formula	symmetry	case	theory	remark	calculated E_gap [eV]	measured
Ti6GaN	R-3	-	HSEsol	-	0.0	-
CsReF6	R-3, rhombohedral	-	DFT (PBEsol)	-	0.0	-
Al4SiC4	P63mc	+2% uniaxial strain along [0001], other dimensions held	DFT (LDA)	-	1.1	unstrained Al4SiC4 (hexagonal wurtzite-type Al4SiC4, P63mc): band gap 2.5 eV (phase modulated spectroscopic ellipsometry)
Hg2CuTi-type Ti2FeGa	-	+1.2% [111] uniaxial strain	DFT (r2SCAN)	-	0.0	-
Ta4Ru2NiAl9	P4mm, tetragonal	-4.5% biaxial strain parallel to (001)	r2SCAN+SOC	-	0.0	-
Mo2NiCo	P4/mmm, tetragonal	at the lattice parameters of Mo2RhCo	WC	-	0.0	-
Mn2N	P-31m, trigonal	parallel spins	DFT (r2SCAN)	-	0.0	-
TlNiAlF6	P312, trigonal	+2.4% biaxial strain parallel to (0001)	hybrid DFT (HSE06)	doubtful: two programs disagree under PBEsol	5.7	-